First-principles data

compound & symmetry & case & measured & method & remark & result \\
\hline
Co$_{2}$Si & Pnma & - & - & DFT (PBEsol) & the magnetic order is undecided & largest atomic moment 0.29 μB; magnetisation 0.16 T; size of the spin polarisation at Fermi level 25 %; lead of parallel spins over the best other order 3 meV per magnetic atom \\
Bi$_{5}$As$_{3}$Te$_{3}$ & R3m & - & - & r²SCAN+rVV10 & - & volume 30.3 Å³ per atom \\
Ga(OH)F2 & C2/c & - & - & r²SCAN+rVV10 & - & net magnetic moment 0.00 μB per atom \\
HfPdGe & Pnma & - & - & r2SCAN meta-GGA & - & density 11.81 g/cm³; energy above competing phases -128 meV/atom; cohesive energy 5.64 eV/atom; states at Fermi level 0.047 per eV per atom \\
MgCu2-type LuAl$_{2}$ & - & - & - & r2SCAN meta-GGA & - & bulk modulus 91 GPa \\
scheelite LiYF$_{4}$ & - & - & shear modulus = 32 GPa, Young's modulus = 75 GPa & r2SCAN meta-GGA & - & shear modulus 34 GPa; Young's modulus 90 GPa \\
NbAl3 & Pm-3m & - & - & r2SCAN meta-GGA & - & net magnetic moment 0.00 μB per atom \\
KPt$_{2}$AlO$_{6}$ & C2/m & - & - & r²SCAN+rVV10 & - & formation energy -1.56 eV per atom \\
TlYF$_{6}$ & P2$_{1}$/m & - & - & r2SCAN meta-GGA & - & formation energy -3.24 eV per atom \\
Sr$_{2}$Ca$_{3}$Al$_{3}$ & I4cm & - & - & r2SCAN meta-GGA & - & density 2.30 g/cm³; energy above competing phases 40 meV/atom; cohesive energy 2.75 eV/atom; states at Fermi level 0.63 per eV per atom \\
TiMo2Al & Fm-3m & - & - & r2SCAN meta-GGA & - & formation energy 0.03 eV per atom \\
NdSmN2 & R-3m & - & - & r²SCAN+rVV10 & 4f levels left out & computed least direct gap 0.24 eV \\
C$_{4}$Cl$_{6}$ & C2 & - & - & r²SCAN+rVV10 & - & net magnetic moment 0.00 μB per atom \\
Cs$_{2}$MgBr$_{4}$ & Pnma & - & - & r²SCAN+rVV10 & - & density 3.79 g/cm³; energy above competing phases 25 meV/atom; cohesive energy 3.25 eV/atom \\
NaLaO$_{2}$ & R$\bar{3}$m & - & - & r2SCAN meta-GGA & - & formation energy -2.84 eV per atom \\
LuTaO$_{4}$ & P2$_{1}$/c & non-spin-polarized & LuTaO4 (P2/c): volume = 11.92 Å³/atom (diffraction) & r2SCAN meta-GGA & - & volume 11.3 Å³ per atom \\